First-principles data

- SrAuIn$_4$ (Cmcm): r²SCAN (remark: metallic, and in good metals electrons carry most of the heat) Pugh's ratio B/G 2.20, P-wave velocity V$_P$ 3.23 km s⁻¹, v$_t$ 1.72 km s⁻¹, average acoustic velocity 1.92 km s⁻¹, θ$_D$ 194 K, κ$_{ph}$,min 0.43 W m⁻¹ K⁻¹
- Y$_2$Pt$_2$Al (C2/c): r²SCAN (remark: metallic, and in good metals electrons carry most of the heat) Pugh's ratio B/G 2.79, P-wave velocity V$_P$ 4.23 km s⁻¹, v$_t$ 2.08 km s⁻¹, average acoustic velocity 2.34 km s⁻¹, θ$_D$ 254 K, κ$_{ph}$,min 0.62 W m⁻¹ K⁻¹
- Ag$_4$AuIn (Cmmm): r²SCAN (remark: metallic, and in good metals electrons carry most of the heat) Pugh's ratio B/G 3.96, P-wave velocity V$_P$ 3.47 km s⁻¹, v$_t$ 1.51 km s⁻¹, average acoustic velocity 1.70 km s⁻¹, θ$_D$ 193 K, κ$_{ph}$,min 0.52 W m⁻¹ K⁻¹
- 4Hc-TaSe$_2$: r²SCAN+rVV10 (remark: metallic, and in good metals electrons carry most of the heat) Pugh's ratio B/G 1.65, P-wave velocity V$_P$ 3.16 km s⁻¹, v$_t$ 1.83 km s⁻¹, average acoustic velocity 2.03 km s⁻¹, θ$_D$ 215 K, κ$_{ph}$,min 0.48 W m⁻¹ K⁻¹ [experiment: TaSe2 (1T, commensurate CDW (star-of-David), triclinic AC stacking, P-1): Debye temperature = 206 K (single crystal, calorimetric, specific heat)]